First-principles data

barium silver silicide (BaAg2Si2) [I4/mmm] (lattice fixed to that of BaAg2Ge2) was studied in PBEsol, where its lowest zone-centre optic mode frequency (negative when imaginary) equals 63.07 cm^-1.

Within SCAN, strontium calcium selenide (Sr3CaSe8) [P2] (remark: doubtful) is found to have an effective mass of electrons of 0.19 mₑ.

Sc3AlN4 [Cmmm] (-1% biaxial strain in the (001) plane) was studied in r²SCAN, where its first-shell Sc bond distance (max.) equals 2.253 Å and its (001) out-of-plane strain equals 0.481 %.

molybdenum arsenide (MoAs2) [P6_3/mmc] was studied in MACE-MPA-0 (machine-learned potential) (remark: doubtful: it relaxed to a cell whose proportions differ from the given one's by over 8%), where its cell volume per atom equals 18.7 Å³ per atom. Experiment gives MoAs2 (C2) a volume of 16.77 Å³/atom (diffraction).

scheelite-type ScVO4 [I41/a] was studied in r²SCAN+D3(BJ)-ATM, where its cell volume per atom equals 10.3 Å³ per atom. When ScVO4 (I41/amd) is measured, the volume is 11.72 Å³/atom (diffraction).

Within HSE06, CsNa2InCl6 [R3] is found to have a cell volume per atom of 29.5 Å³ per atom.

Within PET-OMat-S (machine-learned potential), CdTl2SiSe4 [I-42m] is found to have a cell volume per atom of 28.6 Å³ per atom.

Within LDA, Al4N3P [P3m1] (12 GPa) is found to have a calculated band gap of 0.00 eV.

Within HSEsol, 4H-Cu [P6_3/mmc] is found to have a DOS within ~0.2 eV of EF of 0.229 states/eV per atom.

Within HSE06, the Ta-Cr-Fe compound Ta2CrFe [P4/mmm] (remark: doubtful) is found to have an elastic stiffness c44 of 67.87 GPa, a Poisson's ratio (Voigt–Reuss–Hill average) of 0.296, a polycrystalline longitudinal elastic wave velocity vl of 4.449 km s⁻¹, a vt (polycrystal) of 2.392 km s⁻¹ and a Debye temperature from elastic wave velocities of 322.3 K.

calcium manganese fluoride (CaMnF6) [R-3] (-1.5% uniaxial deformation along [0001]) was studied in PBEsol (remark: without LO-TO splitting), where its maximum zone-center phonon frequency (no LO-TO splitting) equals 630 cm^-1.

zirconium cobalt germanide (Zr3Co4Ge4) [Immm] ((001) biaxial strain, ε = -2.4%) was studied in PET-OMat-S (machine-learned potential) (remark: without LO-TO splitting), where its maximum zone-center phonon frequency (no LO-TO splitting) equals 321 cm^-1.